1. triclinic Ca2V2O7 (#2): r2SCAN meta-GGA separation between the STH level and the top of the valence band 2.23 eV, hole self-trapping energy 0.71 eV, O-site self-trapped hole (STH) level above the valence band edge 2.23 eV
2. tetragonal ZrTi2S (#86): r2SCAN meta-GGA bulk modulus 139 GPa
3. Ba2Nd2Fe4O11 (Cmmm): r²SCAN+U ΔE_f -2.60 eV atom⁻¹
4. orthorhombic CoB (#63), (1 1 1) slab, no spin: r²SCAN+rVV10 E_vac − E_F 5.39 eV
5. cubic MgSc2O4 (#227), (3 1 1) slab: r2SCAN meta-GGA surface formation energy 1.63 J/m^2
6. orthorhombic In3AsTe2 (#71): r2SCAN meta-GGA (remark: with spin-orbit coupling) E_compound − E_competing phases 122 meV atom⁻¹
7. β-Ga2O3 (#12), point defect Mg_{Ga}: r²SCAN, against HSE06's band edges acceptor ionization energy 1.28 eV, depth of the deepest CTL from the closest band edge 1.28 eV
8. orthorhombic Ca3MgO4 (#65), point defect Cu_{i}: r²SCAN, against HSE06's band edges donor transition level below the conduction band minimum 0.38 eV, depth of the deepest CTL from the closest band edge 1.17 eV, acceptor ionization energy 5.23 eV
9. orthorhombic Y4BeS2 (#63): r2SCAN meta-GGA ΔE_f -1.29 eV atom⁻¹
10. monoclinic Ag3InF7 (#8): r²SCAN+rVV10 mean atomic volume 14.0 Å3/atom
11. tetragonal Fe3AlSi2 (#123), point defect Na_{i}: r2SCAN meta-GGA (remark: with one Fe atom pushed out of its site, with the framework broken) E_b of one added Na atom -6.54 eV
12. ScCu2Zn9 (I41/amd): r2SCAN meta-GGA mean E_vac for a set of vacancies 0.93 eV
13. hexagonal Y5Pb3 (#193): r2SCAN meta-GGA ΔE_f -0.74 eV atom⁻¹; vs expt.: formation enthalpy -519 kJ/mol, or -0.672 eV per atom (give or take 0.037, by direct synthesis calorimetry)
14. tetragonal ZrMoN (#129), point defect S_{i}: r2SCAN meta-GGA (remark: with one N atom pushed out of its site, with the framework broken) E_b of one added S atom -1.50 eV
15. tetragonal NdNi2Si2 (#139): r2SCAN meta-GGA bulk modulus 136 GPa
16. normal spinel MgIn2S4: G0W0 with the Bethe-Salpeter equation (from r²SCAN) lowest direct excitonic transition energy from G₀W₀ and the Bethe–Salpeter equation 2.97 eV
17. Hf3SnC (Cmcm): r2SCAN meta-GGA mean atomic volume 18.2 Å3/atom
18. Ba2Mg(BO3)2 (R-3m): HSE06 hybrid DFT ΔE_f -2.87 eV atom⁻¹
19. triclinic La6SnO12 (#2): r2SCAN meta-GGA elongation of the crystal's equilibrium form 1.15, degree of flatness of the equilibrium particle shape 1.16, percentage of total facet area from the dominant form in the equilibrium morphology 20 %, area-weighted mean surface energy from the Wulff construction 0.672 J/m^2, formation energy ΔE_f for a 5 nm crystallite -3.067 eV atom⁻¹
20. monoclinic ZrBr2Cl2 (#13): r²SCAN+rVV10 mean atomic volume 30.2 Å3/atom
21. L21 Pd2MnIn, (1 1 0) slab: RPBE RPBE-calculated hydrogen adsorption energy ΔE_H* -0.21 eV
22. scheelite-type CaZnF4: r²SCAN+U, scaled to measurement E_em(Mn²⁺) from r²SCAN+U 2.20 eV
23. triclinic K11In6Bi9 (#2): r²SCAN+rVV10 total magnetic moment per atom 0.00 μB/atom
24. cubic Na3OCl (#221): r²SCAN+rVV10 density 2.28 g/cm³, E_compound − E_competing phases 10 meV atom⁻¹, E_coh per atom 3.19 eV atom⁻¹
25. orthorhombic LaRh5P2 (#71): r2SCAN meta-GGA mean atomic volume 15.7 Å3/atom
26. rhombohedral GaAl3O6 (#148): r2SCAN meta-GGA bulk modulus 251 GPa
27. monoclinic NbV3Sb4O20 (#3): r²SCAN+rVV10 total magnetic moment per atom 0.00 μB/atom
28. tetragonal Tl2PbBi (#99), (1 0 2) slab: r2SCAN meta-GGA surface formation energy 0.30 J/m^2
29. hexagonal MgNb2B6 (#191): r2SCAN meta-GGA total magnetic moment per atom 0.00 μB/atom
30. rhombohedral CdCN2 (#166), (01-12) slab: r²SCAN+rVV10 EA (semi-local DFT) 2.49 eV, semi-local DFT ionization potential (IP) 5.26 eV
31. orthorhombic TaAl (#65): RPBE (remark: −0.13 eV on another face) RPBE-calculated hydrogen adsorption energy ΔE_H* -0.692 eV
32. tetragonal Cd4TeSe3 (#121): the study of doping limits (r²SCAN, against HSE06's band edges) E_pin(p-type) − E_VBM -0.06 eV, n-type doping limit below the CBM -0.89 eV, doping limit (lesser of n-type and p-type) -0.89 eV